Simulation summary

Ga2ScInO6 [P1]
functional: GGA-PBEsol
bulk modulus: 134 GPa

MnAlGe (manganese aluminum germanide), thin film exposing the (100) face, approximately 8 Å thick, with Cr on the outermost Mn sites
functional: optB86b-vdW
density of states within about 0.2 eV of the Fermi level: 0.551 states/eV per atom
spin polarisation near the Fermi level: -4.40 %
largest spin moment on one atom: 2.378 μB

galena (lead sulfide), (110) slab, 8.5 Å slab
functional: HSE
calculated smallest direct gap: 2.135 eV
experimental value: bulk PbS (rocksalt, Fm-3m): smallest direct gap 0.41 eV (300 K, direct)

lead tin selenide (Pb₂SnSe₃) [P3̄m1], (112̄0) slab, 6.4 Å slab
functional: HSE
calculated band gap: 0.00 eV
experimental value: Pb2SnSe3 (alloy, Fm-3m): band gap 0.1 eV (film, doped, 2 K, infrared Landau-level magneto-spectroscopy)

Ge₂Si₃ [C2/m], (001) slab, d_slab = 10.6 Å, hydrogen termination
functional: GGA-PBEsol
ionization energy: 4.72 eV

InGe14Si3 [P31m], middle pair
functional: GGA-PBEsol
remark: doubtful: the cell, or its vacuum, may be too small for this result
interaction energy of the pair (negative for attraction): -0.044 eV

titanium tantalum carbide (TiTaC), thin film exposing the (112̄0) face, approximately 9 Å thick, with Nb on the outermost Ta sites
functional: GGA-PBEsol
density of states within about 0.2 eV of the Fermi level: 0.791 states/eV per atom

NaFeAs [P4/nmm], (100) surface, 5.9 Å film
functional: MACE-MPA-0 (machine-learned potential)
surface energy: 0.66 J/m2

Ga₃NAs₂ [P3m1], Ge replacing As (site 1 of 2), 1-in-8 replacement
functional: PET-OMat-S (machine-learned potential)
substitution energy: 1.01 eV

trigonal tellurium [P3₂21], (101̄1) slab, 14.8 Å slab
functional: PET-OMat-S (machine-learned potential)
surface energy: 0.25 J/m2

La2NiZnSb4 [P-4m2], neutral Sb-on-Ni antisite, 32-atom cell, from the pure elements
functional: r²SCAN
remark: doubtful: it includes the strain energy of another functional's geometry
formation energy: 2.47 eV

lanthanum manganese silicide (LaMnSi₂) [Cmcm], neutral Si monovacancy (3-fold site), 32-atom simulation cell, with respect to the elemental phases
functional: PET-OMat-S (machine-learned potential)
formation energy: 0.92 eV